Simulation summary

optB88-vdW run on Li3AgH4Se4 (P2) finished: calculated energy gap = 2.1 eV
rVV10 run on HfVTe4 (P-3m1), m/n superlattice, m = 2, n = 2 finished: calculated energy gap = 0.0 eV
SCAN+rVV10 run on silver difluoride (Immm) finished: calculated energy gap = 0.0 eV [experiment: AgF2 (alpha-AgF2, Pbca): band gap = 2.2 eV (ceramic, spectroscopic ellipsometry)]
HSE06 run on Al2Ga2Se3STe2 (Pm), m/n superlattice, m = 2, n = 2 finished: calculated energy gap = 2.9 eV
DD-RSH-CAM run on post-perovskite calcium tin oxide finished: calculated energy gap = 5.9 eV [experiment: CaSnO3 (Pnma): band gap = 4.4 eV (powder, diffuse reflectance)]
HSE06 run on PdCuTe4 (P2/m) finished: calculated energy gap = 0.0 eV
LDA run on Sc2IrCo (Fm-3m) finished: calculated energy gap = 0.0 eV
PBEsol run on Hf3Zr3N2 (R32), m/n superlattice, m = 1, n = 1 finished: calculated energy gap = 0.0 eV
HSE06 run on YGe2 (P6/mmm) finished: calculated energy gap = 0.0 eV [experiment: YGe2 (phase not stated): band gap = 0 eV (a metal, no gap)]
PBEsol run on InSeS (C2/m) (remark: doubtful: the gap is so narrow that the bands may be crossed or inverted) finished: calculated energy gap = 0.0 eV
HSE06 run on Ru2Ni4Al2C (P4/mmm) finished: calculated energy gap = 0.0 eV
HSEsol run on niobium subcarbide (P-3m1) finished: calculated energy gap = 0.0 eV [experiment: NbC0.5 (alloy, orthorhombic): band gap = 0 eV (a metal, no gap)]
LDA run on Al3BiTe2 (I4/mmm) finished: calculated energy gap = 0.0 eV
HSE06 run on Mn2VSi (F-43m) (remark: doubtful) finished: calculated energy gap = 0.0 eV
r2SCAN run on Li2RuIrNi2Ga2 (P-4m2), m/n superlattice, m = 2, n = 2 finished: calculated energy gap = 0.0 eV
HSE06 run on SrRhNiBiSb (P4/nmm), m/n superlattice, m = 1, n = 1 finished: calculated energy gap = 0.0 eV